Computed values

Pb<sub>2</sub>TiGeO<sub>6</sub> (space group I4mm, tetragonal) by HSE06 → magnetic moment 0.00 μB/atom
InMoS<sub>2</sub> (space group P-6m2, hexagonal) by PBEsol → magnetic moment 0.00 μB/atom
NaSbS<sub>2</sub> (space group Cc, monoclinic) by HSE06 → theoretical bandgap energy 1.66 eV; vs observed: NaSbS2 (monoclinic, C2/c): band gap 1.73 eV (powder, 300 K, UV-Vis diffuse reflectance)
BaHgSbP (space group P4/nmm, tetragonal) by r2SCAN+rVV10 → flat-surface solar absorptance 51 %, localised surface plasmon Q factor (−ε<sub>1</sub>/ε<sub>2</sub>) for 633 nm light 0.00, R(633 nm) 36 %
ScRh<sub>3</sub>B<sub>2</sub> (space group Cm, monoclinic) by r2SCAN → highest Γ-point phonon frequency without LO–TO splitting 711 cm⁻¹, minimum optical vibrational frequency 40 cm⁻¹, frequency of Sc vibrating in phase with its periodic images 166 cm⁻¹
Ta<sub>2</sub>Te<sub>3</sub> (space group C2/m, monoclinic) by optB86b-vdW → average volume per atom 26.2 Å^3/atom; vs observed: volume 25.83 Å³/atom (diffraction)
BeP<sub>2</sub>N<sub>4</sub> (space group R-3, rhombohedral) by optB86b-vdW → average volume per atom 9.4 Å^3/atom
GaHCl<sub>2</sub> (space group C2/c, monoclinic) by r2SCAN+D4 → electric field gradient V<sub>zz</sub> at the Cl site 17.52 10²¹ V/m², chlorine quadrupole asymmetry parameter 0.16, pure quadrupole resonance frequency of ³⁵Cl 17.38 MHz, ³⁵Cl nuclear quadrupole coupling constant 34.62 MHz
PtGeS (space group P2<sub>1</sub>3, cubic) by r2SCAN → static dielectric constant ε<sub>0</sub> 22.0
Pb<sub>2</sub>Si<sub>3</sub>O<sub>8</sub> (space group I-43m, cubic) by r2SCAN → ε<sub>inf</sub> 3.26, lowest optical phonon frequency at Γ 48 cm⁻¹, maximum phonon frequency ω<sub>max</sub> at Γ (with NAC) 1183 cm⁻¹
Nd2MgPtO6 (space group P21/c) by r2SCAN → volumetric mass density 8.23 g/cm³, energy above the lowest-energy combination of other phases -46 meV/atom
K<sub>5</sub>Mo<sub>4</sub>O<sub>14</sub>F (space group C2/c, monoclinic) by at 0 K, the Pockels tensor → largest clamped electro-optic coefficient 0.00 pm/V, maximum ratio of clamped n³r to the dielectric constant in the field direction 0.00 pm/V, maximum clamped electro-optic figure of merit n³r 0.0 pm/V